DFT results

crystal	space group	case	method	remark	result	experiment
BHf2N	Cmcm	-	DFT (r2SCAN)	-	modulus of elasticity in shear 148 GPa; E-modulus 365 GPa	-
LiAlSi2N4	Pbca	-	DFT (r2SCAN)	-	magnetization M 0.0 μB/atom	-
CdCu22Eu6	Fm-3m	-	DFT (r2SCAN)	-	bulk modulus K 75 GPa	-
Ni12Ga4C3	Im-3m	-	DFT (r2SCAN)	-	formation energy per atom -0.1 eV/atom	-
GePb2Y	Cmcm	(010) surface	DFT (LDA)	-	surface energy σ 0.5 J/m2	-
RbTlTi2O5	Cm	-	hybrid DFT (HSE06)	-	volume per atom 17 Å³ per atom	-
SrO	P4/mnc	-	hybrid DFT (HSE06)	-	computed E_gap 4.0 eV	SrO (Fm-3m): band gap = 5.7 eV
Cu2Se2Tl	I4/mmm	-	DFT (r2SCAN)	-	volume per atom 21 Å³ per atom	-
HgMg2Te3	Pnnm	-	DD-RSH-CAM	-	computed Eg (DD-RSH-CAM) 2.44 eV	-
BCr3Si5	Cmcm	-	DFT (PBEsol)	-	volume per atom 11 Å³ per atom	-
F3HgK	R3c	-	DFT (r2SCAN)	-	density 5.65 g/cm^3; energy above the lowest-energy combination of other phases 14 meV per atom; crystal binding energy relative to isolated atoms 2.95 eV/atom	-
Al5Co2Fe2Ni	R-3m	(11-20) surface	RPBE	on (11−20), next to Al and Fe	RPBE energy barrier for dissociative chemisorption of N2(g) 0.85 eV; ΔE‡(N2* dissociation, RPBE) 1.66 eV; N2 dissociation TS energy (RPBE) 0.85 eV	-
Ba2Bi2FIn	P212121	(021) surface	r2SCAN+rVV10	may be polar	surface energy σ 0.7 J/m2	-
In10Nb3Zr	Amm2	-	DFT (r2SCAN)	-	magnetization M 0.0 μB/atom	-
CSc2Se	Fd-3m	-	DFT (r2SCAN)	-	modulus of elasticity in shear 88 GPa; E-modulus 214 GPa	-
BBe4Cl3F8	Amm2	-	DFT (r2SCAN)	-	magnetization M 0.0 μB/atom	-
Sc2GeSe	R-3m	-	hybrid DFT (HSE06)	-	density 4.80 g/cm^3; energy above the lowest-energy combination of other phases 4 meV per atom	-
IrPt2RbSe6	P63/mcm	-	hybrid DFT (HSE06)	-	computed direct gap Eg^dir 2.10 eV	-
GeMg2O6Pd	R3	-	r2SCAN+rVV10	-	volume per atom 10 Å³ per atom	-
PdPt5	C2/m	(13-1) surface	DFT (r2SCAN)	-	E_vac − EF 5.6 eV	-
Co8Fe3Si3Ti2	P4/mmm	-	DFT (r2SCAN)	-	magnetization M 1.2 μB/atom	-
As7BiCr8O48Sn7Ti	C2	-	r2SCAN+U	-	bulk modulus K 220 GPa	-
Pt4Ru	R-3m	C(i)	DFT (r2SCAN)	-	binding energy of an extra carbon atom to the host lattice -0.36 eV; partial atomic volume of a single added C atom 6.8 Å³; change in total magnetic moment of the cell on adding one C atom 0.00 μ_B	-
Ba6Nb3O18Ru2Tl	P-3m1	face: (0 0 1)	a learned potential, on slabs that it relaxed and DFT didn't	-	mean surface energy γ of the equilibrium morphology (slabs relaxed by ML force field, not by DFT) 0.35 J/m2; percentage area of the dominant form in the equilibrium habit, from slabs optimised with a machine-learned interatomic potential and not DFT 76 %; equilibrium crystal shape (ECS) flatness (slabs relaxed by ML potential, not DFT) 5.75; Wulff shape elongation (MLIP-relaxed slabs, no DFT relaxation) 1; Wulff particle sphericity Ψ (surface slabs relaxed by a machine-learning force field, not DFT) 0.57; relative area of the {001} form in the equilibrium morphology (slabs optimised with a machine-learning force field, not by DFT) 76 %	-
AlNaO4Si	I-4	-	hybrid DFT (HSE06)	-	computed E_gap 6.8 eV	-
FO47Sn15TcZr8	P1	-	DFT (r2SCAN)	the magnetic order is undecided	maximum local magnetic moment 1.18 μ_B; spontaneous magnetization 0.03 T; energy of the lowest non-ferromagnetic order relative to the ferromagnetic state 0.0 meV per magnetic atom	-
C18InSi17Ta36	P-6m2	(10-11) surface	DFT (r2SCAN)	-	surface energy σ 2.4 J/m2	-
BiGaO3	R3c	-	DFT (r2SCAN)	-	modulus of elasticity in shear 39 GPa; E-modulus 106 GPa	-
PPdS	Pbcn	-	DFT (r2SCAN)	-	formation energy per atom -0.5 eV/atom	-
CoGaSc2	P4/mmm	(102) surface	DFT (r2SCAN)	-	surface energy σ 1.6 J/m2	-
Ca3(BO3)2	R-3c	-	DFT (r2SCAN)	-	area-weighted mean surface energy from the Wulff construction 0.92 J/m2; percentage area of the main crystallographic form in the equilibrium habit 36 %; flatness of the minimum-surface-energy crystal shape 1.62; elongation of the crystal's equilibrium form 1; degree of sphericity of the equilibrium crystal habit 0.90; ΔEf (5 nm particle) -3.058 eV/atom	-
As6GdS35Sb17Te	P1	-	r2SCAN+rVV10	-	formation energy per atom -0.3 eV/atom	-